DFT results

BaMgBiSb (space group P4/nmm) by r²SCAN+rVV10 -> theoretical density 6.16 g/cm3, energy above the lowest-energy combination of other phases 7 meV/atom, E$_{coh}$ per atom 3.25 eV/atom, total density of states (TDOS) at E$_F$ 0.16 per eV per atom
Rb2KBiF6 (space group C2/m) by HSE06 (remark: without LO-TO splitting) -> top zone-centre optical mode 438 1/cm
monoclinic Ta$_2$O$_3$BrCl$_3$ (space group #8) by r²SCAN -> ε$_∞$ 3.89
monoclinic MoLi$_4$O$_5$ (space group #9) by r²SCAN -> formation energy from the elements -2.27 eV/atom
monoclinic Li$_4$Ge$_3$Te$_6$ (space group #5) by r²SCAN+rVV10 -> theoretical density 4.92 g/cm3, energy above the lowest-energy combination of other phases 41 meV/atom, E$_{coh}$ per atom 3.13 eV/atom
Ti2SnO6 (space group C2/c) by r²SCAN -> static k value 28.8
hexagonal PtCaP (space group #187) by r²SCAN -> magnetic moment 0.00 μB/atom
monoclinic InCsSiS$_4$ (space group #5) by HSE06 -> computed smallest valence-to-conduction band separation at the same k-point 4.24 eV
trigonal SnSbTe$_4$ (space group #164) by r²SCAN+rVV10 -> theoretical density 6.33 g/cm3, E$_{coh}$ per atom 2.83 eV/atom, total density of states (TDOS) at E$_F$ 0.041 per eV per atom
monoclinic Cr$_2$GaNaO$_8$ (space group #12), temperature: 300 by Boltzmann equation in PET-OMat, on a structure that the potential relaxed and DFT didn't -> average κ$_L$ at 300 K (MLIP, BTE) 1.64 W/m-K, largest eigenvalue of the κ$_l$ tensor at 300 K (MLIP + BTE) 2.77 W/m-K, MLIP-BTE phonon thermal conductivity at 300 K, minimised over all directions 0.74 W/m-K, anisotropy factor κ$_{lat}$(max)/κ$_{lat}$(min) at T = 300 K from the BTE with MLIP force constants 3.75, isotopically pure mean κ$_L$ at 300 K (MLIP, BTE) 1.65 W/m-K, mean relative phonon linewidth at 300 K (BTE, machine-learning potential) 5.4 %
monoclinic PbPdRb (space group #11) by phonons alone in r²SCAN, at 300 K -> electron MFP at 300 K from r²SCAN 7.4 nm
Li2GeS3 (space group Imm2) by HSE06 -> computed bandgap 2.35 eV
trigonal PtLi$_6$Si$_2$ (space group #156) by PBEsol -> theoretical density 4.05 g/cm3, total density of states (TDOS) at E$_F$ 0.37 per eV per atom
cubic Cu$_2$As (space group #225) by a learned potential, at 300 K with vibrations, on a structure that the potential relaxed and DFT didn't -> V(300 K) from an ML potential including phonons 15.40 Å3/atom; vs observed: Cu2As (P4/nmm): volume = 14.21 Å³/atom (diffraction)
tetragonal ZnLa$_2$O$_4$ (space group #139) by r²SCAN -> formation energy from the elements -3.02 eV/atom
monoclinic GeClF (space group #4) by r²SCAN+rVV10 -> formation energy from the elements -1.56 eV/atom
(AsI3)(PI3) (space group R3) by r²SCAN+rVV10, at 0 K, by one route -> spontaneous polarization 49.3 μC/cm²
Y2C electride (space group R-3m) by r²SCAN+rVV10 -> solar absorptivity of a planar surface 62 %, localised surface plasmon Q factor (−ε$_1$/ε$_2$) for 633 nm light 0.00, reflectivity R(λ = 633 nm) 39 %, daylight transmittance at a film thickness of 10 nm 46 %, polarised reflectance contrast ΔR at 633 nm 6 points
YIr2Si2 (space group I4/mmm) by r²SCAN -> line resistivity at 8 nm linewidth and 300 K (square cross-section, r2SCAN) 21.9 micro-ohm cm
CsIn4Bi3 (space group P4/mmm) by r²SCAN+rVV10 -> computed bandgap 0.00 eV
tetragonal BeBaGeO$_4$ (space group #82) by r²SCAN -> maximum thickness-mode coupling k_t² for longitudinal bulk acoustic waves 3.6 %, piezoelectric coefficient e$_{33}$ along the direction of its maximum 0.61 C/m², hydrostatic piezoelectric strain constant 0.0 pC/N
monoclinic ZrCdTl$_2$S$_4$ (space group #15) by HSE06 -> computed smallest valence-to-conduction band separation at the same k-point 1.47 eV
tetragonal Tl$_2$RbF$_3$ (space group #139) by HSE06 -> computed bandgap 3.72 eV
monoclinic AlCo$_3$O$_6$ (space group #12) by r²SCAN -> formation energy from the elements -1.71 eV/atom